Computed values

We ran DFT (PBEsol) on a (010) slab of iron telluride (FeTe2) (about 9 Å thick, with S for the outermost Te) and found that its magnetization M is 0.05 μB per atom. We ran r2SCAN meta-GGA on a (001) slab of manganese phosphide (MnP) in #62 (5.8 Å film) and found that its magnetization M is 1.39 μB per atom. We ran DFT (PBE) on a (110) slab of TiCo2Al intermetallic in #123 (8.3 Å film) and found that its magnetization M is 0.00 μB per atom. When ScCrFeCoO6 in R3 is calculated with PBEsol+U, the magnetization M is 1.20 μB per atom. When the (010) surface of FeNiB in Ima2 (7.5 Å film) is calculated with DFT-LDA, the magnetization M is 0.78 μB per atom. We ran rev-vdW-DF2 on a nanosheet of cobalt iodide (CoI2) in #164 (2 layers) and found that its magnetization M is 0.33 μB per atom. When Fe3Au5 in P2/m is calculated with DFT (PBEsol), the magnetization M is 1.09 μB per atom. We ran DFT (PBE) on iron nickel boride (Fe5Ni3B4) in #6 and found that its magnetization M is 0.88 μB per atom. We ran DFT (PBEsol) on the (10-10) surface of NiAs-type CrTe in P63/mmc (3.5 Å film) and found that its magnetization M is 1.99 μB per atom. When fcc Ni is calculated with DFT-LDA, the magnetization M is 0.56 μB per atom. When it is measured, the saturation moment per atom is 0.604 μB (fcc, 0 K). We ran DFT-LDA on the (110) surface of PdNi3 in Pmmm (6.2 Å film) and found that its magnetization M is 0.62 μB per atom. We ran DFT (PBEsol) on a (100) slab of vanadium tantalum oxide (VTaO4) in #119 (5.8 Å film) and found that its magnetization M is 0.29 μB per atom. When a (11-20) slab of manganese zinc selenide (MnZn4Se5) in #160 (8.2 Å film) is calculated with r2SCAN meta-GGA, the magnetization M is 0.50 μB per atom. When iron aluminum fluoride (FeAl2F9) in #164 is calculated with DFT (PBE), the magnetization M is 0.42 μB per atom. When NiFe intermetallic in #129 is calculated with DFT (PBE), the magnetization M is 1.54 μB per atom. In experiments on Fe0.5Ni0.5 (alloy, Fm-3m), the saturation moment per atom is 1.56 μB (single crystal, 300 K, disordered, volume magnetization). We ran r²SCAN+rVV10 on a nanosheet of 1T-VTe2 (3 layers) and found that its magnetization M is 0.44 μB per atom. When ruthenium cobalt silicide (RuCoSi2) in #4 is calculated with DFT (PBEsol), the magnetization M is 0.18 μB per atom. We ran DFT (PBE) on Fe in #227 and found that its magnetization M is 2.34 μB per atom. In the lab, Fe (bcc ferrite (α)) shows a saturation moment per atom of 2.22 μB. We ran r2SCAN meta-GGA on a (100) film of LaMnAs (about 8 Å thick (on the ordered crystal's own axes), with Y for the outermost La) and found that its magnetization M is 0.71 μB per atom. We ran HSE06 hybrid DFT on spinel ZnCr2S4 and found that its magnetization M is 0.86 μB per atom. In the lab, it shows a saturation moment per atom of 0.8571 μB (single crystal, in a saturating field, 1.5 K, pulsed-field magnetisation). When a sheet of CrSBr in Pmmn (2 layers) is calculated with r²SCAN+rVV10, the magnetization M is 1.00 μB per atom. We ran DFT (PBE) on CoAl intermetallic in #166 and found that its magnetization M is 0.39 μB per atom. When the (100) surface of TiVO4 in I-4m2 (3.8 Å film) is calculated with DFT-LDA, the magnetization M is 0.11 μB per atom. When a nanosheet of vanadium tin sulfide (VSnS4) in #12 (2 layers) is calculated with DFT (PBEsol), the magnetization M is 0.11 μB per atom. We ran DFT (PBE) on a (100) slab of MgMn2Ir intermetallic in #40 (9.0 Å film) (remark: not the ground state) and found that its magnetization M is 2.02 μB per atom. We ran r2SCAN meta-GGA on B2 VFe (remark: doubtful) and found that its magnetization M is 0.42 μB per atom. When it is measured, the saturation moment per atom is 0.41 μB (saturation magnetisation). When a (110) slab of FePt2Ni intermetallic in #123 (7.7 Å film) is calculated with DFT-LDA, the magnetization M is 1.10 μB per atom. When Fe5Ni2 in C2/m is calculated with DFT (PBE), the magnetization M is 1.93 μB per atom. We ran DFT (PBEsol) on a (100) slab of sodium manganese antimonide (NaMnSb) in #129 (8.7 Å film) (remark: not the ground state) and found that its magnetization M is 1.06 μB per atom. We ran r2SCAN meta-GGA on a (010) slab of titanium chromium nitride (Ti2CrN3) in #71 (8.3 Å film) and found that its magnetization M is 0.42 μB per atom. We ran DFT (PBE) on a (110) slab of Fe2PtNi intermetallic in #47 (8.5 Å film) and found that its magnetization M is 1.69 μB per atom. We ran DFT-LDA on a (111) slab of Fe3Ga intermetallic (about 8 Å thick) and found that its magnetization M is 1.77 μB per atom.